DFT results

Crystal & Symmetry & Case & lab value & Functional & Remark & Result \\
\hline
Al3Cu2Ni & Imma & - & - & r²SCAN & - & V/N 14.5 A^3/atom \\
Mg2SiGeSe6 & R3 & - & - & GGA-PBEsol & - & V/N 21.6 A^3/atom \\
CdZnSe2 & Cm & - & - & optB86b-vdW & doubtful: it includes the strain energy of another functional's geometry & formation energy per atom -0.61 eV/atom \\
AgGaP2Se6 & C2 & - & - & DFT-LDA & doubtful: the gap is so narrow that the bands may be inverted & harmonic average of the effective mass of holes over crystal directions 0.499 m₀ \\
Ba10CaLa & I4/mmm & - & - & PBEsol+SOC & - & average DOS within approximately ±0.4 eV of the Fermi level 1.493 states/eV per atom \\
Ag8SF6 & R-3 & +1% biaxial strain in the (10-10) plane & - & r²SCAN & - & strain-induced change in total energy 0.310 meV/atom; average in-plane stress (tensile positive) 0.316 GPa \\
KScS2 & R-3m & - & - & GGA-PBEsol & - & formation energy per atom -1.82 eV/atom \\
Ga5Al3Sb4As4 & Amm2 & under uniaxial strain of +3% in the [100] direction, other dimensions fixed & - & r²SCAN & - & strain-induced change in total energy 8.388 meV/atom; tension-positive uniaxial stress 3.364 GPa \\
CsRbCa2Bi2 & P4mm & - & - & r²SCAN & - & computed band-gap energy 1.42 eV \\
BaSrSc2Se6 & Cm & - & - & HSE & - & computed E_g (direct) 2.683 eV \\
Au6Bi3Te2Se & Cm & - & - & GGA-PBEsol & without LO-TO splitting & highest phonon wavenumber at q = 0 (without LO–TO splitting) 145 cm⁻¹ \\
Co2MnNiB2 & Fmm2 & - & - & DFT-LDA & - & total magnetic moment per atom 0.76 μB per atom \\
CuAlS2 & P3m1 & - & CuAlS2 (I-42d): volume 18.38 Å³/atom (diffraction) & HSE & - & V/N 18.9 A^3/atom \\
Au2Al & Cmc21 & - & - & r²SCAN-L & - & average DOS within approximately ±0.2 eV of the Fermi level 0.271 states/eV per atom \\
Sn3GeS2Se6 & P3m1 & +1.6% equibiaxial strain in (0001) & - & HSE06+D3(BJ) & - & V/N 23.5 A^3/atom \\
CsPbAlCl6 & P312 & - & - & DD-r²SCANH & - & computed E_g (direct) 6.951 eV \\
Al2PSb & R3m & at 2 GPa & - & mTASK & - & computed band-gap energy 1.46 eV \\
CdGeN2 & R-3m & - & - & PET-OMat-S (machine-learned potential) & - & formation energy per atom 0.69 eV/atom \\
WSeCl4 & P-1 & - & - & rVV10 & - & incompressibility 14 GPa \\
Ru2CoAl4 & R-3m & [11-20] axis strained uniaxially by -1% & - & GGA-PBEsol & - & computed band-gap energy 0.00 eV \\
RuIrNiAl3 & P4mm & - & - & r²SCAN-L & - & V/N 12.9 A^3/atom \\
Sr2Ir2AlSi & P4mm & - & - & GGA-PBEsol & - & average DOS within approximately ±0.4 eV of the Fermi level 0.482 states/eV per atom \\
MgYAlSi2 & P3m1 & - & - & HSE03 & - & V/N 21.2 A^3/atom \\
wurtzite CdO & P63mc & +1.5% biaxial strain in the (10-10) plane & unstrained CdO (Fm-3m): volume 12.94 Å³/atom (diffraction) & HISS & - & V/N 16.2 A^3/atom \\
Sb4AlNAs4 & I-4 & - & - & MACE-MPA-0 (machine-learned potential) & doubtful: it relaxed to a cell whose proportions differ from the given one's by over 8%; without LO-TO splitting & highest phonon wavenumber at q = 0 (without LO–TO splitting) 311 cm⁻¹ \\
B2Al2PAs3 & Cm & - & - & r²SCAN+D3(BJ) & doubtful & static dielectric constant 10.4 \\
In5Sn & Cmmm & - & - & HSE & - & formation energy per atom 0.02 eV/atom \\
Fe3GaSi2 & P6/mmm & - & - & PBEsol+SOC & - & average DOS within approximately ±0.4 eV of the Fermi level 0.522 states/eV per atom; largest atomic spin magnetic moment 1.548 Bohr magnetons; largest single-atom μ_orb (magnitude) 0.051 Bohr magnetons \\
SrEuCu2As2 & P-3m1 & constrained to the SrCaCu2As2 lattice & - & optB86b-vdW+U & - & total magnetic moment per atom 1.17 μB per atom \\
Mg4Zn3Ga & P4/mmm & - & - & SevenNet-l3i5 (machine-learned potential) & - & incompressibility 48 GPa \\
HfFeGa5 & P4/mmm & [100] axis strained uniaxially by -3.6% & - & GGA-PBEsol & - & average DOS within approximately ±0.2 eV of the Fermi level 0.342 states/eV per atom; strain-induced change in total energy 12.51 meV/atom; tension-positive uniaxial stress -7.087 GPa \\
V5Cu & Cmmm & - & - & PET-OMAD-S (machine-learned potential) & - & lowest ω_opt(Γ) (< 0 if imaginary) 134.1 cm⁻¹ \\